DFT results

compound & space group & functional & remark & E_form [eV/atom] & measured \\
\hline
hexagonal FeCoSn2 & P6/mmm, hexagonal & PBEsol & - & -0.13 & - \\
cubic ordered SrZr0.5Ti0.5O3 & Fm-3m, cubic & r²SCAN+rVV10 & - & -3.57 & - \\
orthorhombic ZnSnO2 & Imma, orthorhombic & r2SCAN & doubtful: it includes the strain energy of another functional's geometry & -1.32 & - \\
HfTiO4 & Cm & PBEsol & - & -3.35 & HfTiO4 (orthorhombic alpha-PbO2 type, disordered, Pbcn): formation enthalpy -2034 kJ/mol (powder, 298 K, oxide-melt solution calorimetry with tabulated oxide enthalpies) \\
rhombohedral Ti2Co3Ag & R-3m, rhombohedral & revTPSS & doubtful: it includes the strain energy of another functional's geometry & 0.01 & - \\
B1 rubidium fluoride & - & PBE+D3(BJ) & - & -2.73 & formation enthalpy -557.7 kJ/mol (B1, 298.15 K) \\
VNb2N3 & C2/m & r2SCAN & - & -1.15 & - \\
tetragonal Sr2RuGeO6 & I4/m, tetragonal & PBE & - & -1.94 & - \\
tetragonal LaScAl2O6 & P4/mmm, tetragonal & r²SCAN+D3(BJ)-ATM & - & -3.42 & - \\
orthorhombic hafnia & Pca21, orthorhombic & r²SCAN+D3(BJ) & - & -3.82 & HfO2 (phase not stated): formation enthalpy -273.6 kcal/mol (298.15 K, combustion calorimetry) \\
tetragonal GeSb2Se4 & I-4m2, tetragonal & PBE & - & -0.16 & - \\
tetragonal PbTi2SnS6 & P4/mmm, tetragonal & PBE & - & -0.71 & - \\